Simulation summary

At the PBEsol level, MgAgAs-type SnAuEr shows a lattice parameter a of 6.661 Å. Experimentally, it has a = 6.606 Å (MgAgAs type, X-ray powder diffraction).
According to r2SCAN, Zr3Ge3N8 [Imm2] has a lattice parameter a of 5.959 Å, a unit-cell parameter b of 6.289 Å and a c-axis lattice parameter of 9.145 Å.
At the r2SCAN level, the point defect S_Te (next to 6 Pb) in SnPb₃SeTe₃ [P4mm, no. 99] (1/12 substitution) shows a lattice parameter a of 4.514 Å, a c-axis lattice parameter of 12.87 Å, a ⟨d⟩ from the doped site to its 6 NNs of 3.091 Å and a per-atom volume change ΔV/V0 of -1.773 %.
According to PBEsol, Ta substituting for Ge in cristobalite-like GeSe2 [I-42d] (1 in 10) has a lattice parameter a of 5.755 Å, a c-axis lattice parameter of 9.796 Å, a ⟨d⟩ from the doped site to its 4 NNs of 2.417 Å and a per-atom volume change ΔV/V0 of 1.001 %.
At the r2SCAN level, the point defect Sn_Al (next to 3 Ag, 6 Al and 3 Cu) in Al₄CuAg₂ [R3m, no. 160] (1/16 substitution) shows a lattice parameter a of 2.923 Å, a c-axis lattice parameter of 45.16 Å, a ⟨d⟩ from the doped site to its 12 NNs of 2.875 Å and a per-atom volume change ΔV/V0 of 2.473 %.
At the r2SCAN level, In₂Pd [I4/mcm, no. 140] shows a lattice parameter a of 6.565 Å and a c-axis lattice parameter of 5.714 Å.
According to r2SCAN, Ga₂PAs [P4̄m2, no. 115] has a lattice parameter a of 3.930 Å and a c-axis lattice parameter of 11.12 Å.
According to r²SCAN+rVV10, the point defect Br_S (6-fold site) in SnPbS₂ [R3m, no. 160] (1/14 substitution) has a lattice parameter a of 4.021 Å, a c-axis lattice parameter of 22.61 Å, a ⟨d⟩ from the doped site to its 6 NNs of 3.164 Å and a per-atom volume change ΔV/V0 of 0.805 %.
According to r²SCAN+D3(BJ), Bi3Sb3Se2Te7 [P1] has a lattice parameter a of 4.281 Å, a unit-cell parameter b of 10.61 Å and a c-axis lattice parameter of 11.34 Å.
At the r2SCAN level, Cd substituting for In in RaIn2P2 [P63/mmc] (1 in 12) shows a lattice parameter a of 4.239 Å, a c-axis lattice parameter of 18.70 Å, a ⟨d⟩ from the doped site to its 4 NNs of 2.693 Å and a per-atom volume change ΔV/V0 of 0.134 %.
According to r2SCAN, double perovskite CaHe₂ZrF₆ has a lattice parameter a of 8.539 Å.
According to r2SCAN, IrSr₄O₆ [R3̄c, no. 167] has a lattice parameter a of 9.753 Å and a c-axis lattice parameter of 11.84 Å. When it is measured, a = 9.734, c = 11.892 Å (diffraction).
According to r2SCAN, the point defect Te_Se in rock-salt YSe [Fm3̄m, no. 225] (1/27 substitution) has a lattice parameter a of 5.776 Å, a ⟨d⟩ from the doped site to its 6 NNs of 3.032 Å and a per-atom volume change ΔV/V0 of 0.846 %.
According to r2SCAN, CuAg₃ [P4/nmm, no. 129] has a lattice parameter a of 2.882 Å and a c-axis lattice parameter of 15.23 Å.
According to PBEsol, the point defect Cu_Fe in GaCo₂Fe [Fm3̄m, no. 225] (1/8 substitution) has a lattice parameter a of 5.632 Å, a ⟨d⟩ from the doped site to its 8 NNs of 2.468 Å and a per-atom volume change ΔV/V0 of -0.263 %.
According to r2SCAN, Rb2PdSSe [Cmc21] has a lattice parameter a of 3.733 Å, a unit-cell parameter b of 12.37 Å and a c-axis lattice parameter of 12.53 Å.